Calculated properties

DFT-PBE predicts that TaWN2 [P3m1] (on the lattice of MoWN2) has a calculated bandgap energy of 0.00 eV.
PET-MAD-S 1.6 (machine-learned potential) gives ordered Cd0.5Hg0.5Te [No. 156] (P3m1 order with 12% unlike pairs) a ΔEf of -0.40 eV per atom.
DFT-PBEsol predicts that ordered Ge0.25Si0.75O2 [No. 12] (+1% biaxial strain in the (100) plane) has a largest O–ligand distance in the first coordination shell of 1.901 Å and a lattice strain Δd/d0 of the (100) planes of -0.941 %.
PET-OMat-S (machine-learned potential) gives CrLiSSe [No. 8] a modulus of rigidity (Hill average) of 30.86 GPa, an isotropic Young's modulus in the Voigt–Reuss–Hill (VRH) scheme of 77.56 GPa, a highest Gamma-point phonon wavenumber of the calculated cell of 332.1 cm⁻¹, a VRH Poisson's ratio of 0.257, a longitudinal sound velocity vl (polycrystalline) of 4.792 km/s and a transverse wave speed cT in a polycrystalline solid of 2.741 km/s.
r2SCAN+rVV10 gives SnMo3S4Se4 [No. 25] a D(E) averaged from about 0.4 eV below to about 0.4 eV above EF of 0.219 states/eV per atom.
DFT-PBE predicts that Zn2CdMgO4 [No. 6] (+1.6% biaxial strain in the (001) plane) has a largest Zn–ligand distance in the first coordination shell of 2.046 Å and a lattice strain Δd/d0 of the (001) planes of -1.706 %.
DFT-r2SCAN gives Mo2WZr3N6 [No. 156] (at 10 GPa) an atomic volume of 10.8 Å³/atom.
DFT-r2SCAN predicts that Pt3TiSi4 [No. 6] (-1.5% biaxial strain in the (001) plane) (remark: doubtful: the average over energy may be far from the value at the Fermi level itself, and can even change the other way) has a D(E) averaged from about 0.2 eV below to about 0.2 eV above EF of 0.501 states/eV per atom.
RPBE predicts that ZnTe has an atomic volume of 30.6 Å³/atom. Experimentally, it has a volume of 28.22 Å³/atom (diffraction).
DFT-r2SCAN predicts that AlCrTiC [No. 156] (P3m1 order with 33% unlike pairs) (remark: doubtful: it includes the strain energy of another functional's geometry) has a ΔEf of -0.42 eV per atom.
DFT (LDA) gives AlBNAs [No. 160] (at 1 GPa) a D(E) averaged from about 0.2 eV below to about 0.2 eV above EF of 0.146 states/eV per atom.
DFT-r2SCAN predicts that B2 RuSi (at 12 GPa) has a D(E) averaged from about 0.2 eV below to about 0.2 eV above EF of 0.090 states/eV per atom.
AM05 predicts that Al2NP [P3m1] (+2% biaxial strain in the (0001) plane, other dimensions held) (remark: without LO-TO splitting) has an ω_max(Γ) of 633 cm⁻¹.
PET-MAD-S 1.6 (machine-learned potential) gives Cd3Zn3C2S2 [Cmm2] (remark: without LO-TO splitting) an ω_max(Γ) of 651 cm⁻¹.
DFT-PBE gives fluorite-type Al2Pt [No. 225] a lattice parameter a of 5.945 Å, a D_calc of 7.874 g/cm^3 and an average distance from each atom to its closest neighbor of 2.574 Å. In experiments on Al2Pt (Fm-3m), a = 5.91 Å (fluorite, 298 K) and the density is 7.963 g/cm³ (X-ray).
DFT-PBEsol gives Nb2O5 [No. 139] (at 2 GPa) an atomic volume of 18.5 Å³/atom. As measured, Nb2O5 (C2/c) at ambient pressure has a volume of 11.91 Å³/atom (diffraction).